DFT results

At the HISS level, wolframite-type MgMoO4 (P2/c) shows a calculated largest energy gap near the Fermi level of 4.883 eV and a calculated highest occupied to lowest unoccupied eigenvalue gap of 4.883 eV. Experiment gives MgMoO4 (C2/m) a band gap of 4.97 eV (single crystal, optical absorption edge).
At the PET-OMat-S+D3(BJ) (machine-learned potential) level, rhombohedral Li2HCl (No. 166) shows a lowest optical-branch frequency at the BZ center (negative for an imaginary mode) of 225.8 cm-1.
According to EAM (force field), the (001) facet of orthorhombic ZrAg4 (No. 71) (14.5 Å film) has a γ_surf of 0.91 J m-2.
At the B3LYP level, the neutral Ge vacancy (VGe) (site 1 of 2) in monoclinic GeNO2 (No. 6) (32-atom cell) shows a calculated highest occupied to lowest unoccupied eigenvalue gap of 2.679 eV, a net μ_spin per cell of 4 μ_B and a maximum local spin moment of 0.888 μ_B.
According to SevenNet-l3i5 (machine-learned potential), the neutral Zr vacancy (VZr) (site 2 of 3) in tetragonal ordered Zr0.875Ti0.125N (No. 123) (32-atom cell, from the pure elements) has a formation enthalpy of 3.29 eV.
According to DFT (PBEsol), the (001) facet of gamma-MnO2 (No. 12) (6.0 Å film) (remark: not the ground state) has a maximum local spin moment of 2.558 μ_B.
According to HSEsol, the (100) facet of orthorhombic Mg3SSe2 (No. 71) (3.8 Å film) has a valence band maximum below the vacuum level of 6.19 eV.
At the SevenNet-l3i5 (machine-learned potential) level, a Hg substitutional on Zn (HgZn) (next to 4 S) in tetragonal ordered ZnS0.4Te0.6 (No. 119) (1 in 15) shows a substitution energy of 1.11 eV.
According to vdW-DF3-opt1, a Li substitutional on Mg (LiMg) in cubic Ba3MgO (No. 221) (1 in 8) (remark: doubtful: it includes the strain energy of another functional's geometry) has a substitution energy of 0.35 eV.
According to r2SCAN meta-GGA, the (10-10) facet of trigonal PtB (No. 164) (8.0 Å film) has an electronic DOS in a window of about ±0.2 eV centered on the Fermi energy of 0.303 states/eV per atom.
At the PBEsol+SOC level, the neutral Ca vacancy (VCa) in isokite (CaMgPO4F) (32-atom cell) shows a net μ_spin per cell of 1.996 μ_B, a maximum local spin moment of 0.264 μ_B and a maximum absolute local orbital moment of 0.002 μ_B.
At the EV93 level, the (11-20) facet of rhombohedral Co4PtNi2 (No. 160) (6.4 Å film) shows an electronic DOS in a window of about ±0.2 eV centered on the Fermi energy of 1.095 states/eV per atom and a maximum local spin moment of 1.999 μ_B.
At the r2SCAN meta-GGA level, the neutral C vacancy (VC) in cubic TiFe3C (No. 221) (35-atom cell, from the pure elements) shows a formation enthalpy of 0.56 eV.
At the DFT-LDA level, the neutral Cd vacancy (VCd) in tetragonal CdHgZn2S4 (No. 82) (32-atom cell) (remark: doubtful: the moment doesn't fit the electron count, so bands are partly filled on this k-mesh) shows a net μ_spin per cell of 0.918 μ_B and a maximum local spin moment of 0.181 μ_B.
At the r2SCAN meta-GGA level, the (101) facet of tetragonal Zr4AuGa (No. 124) (6.3 Å film) shows a γ_surf of 1.69 J m-2.
According to HSEsol, hexagonal Ti2TaZn6 (No. 191) has an electronic DOS in a window of about ±0.2 eV centered on the Fermi energy of 0.450 states/eV per atom.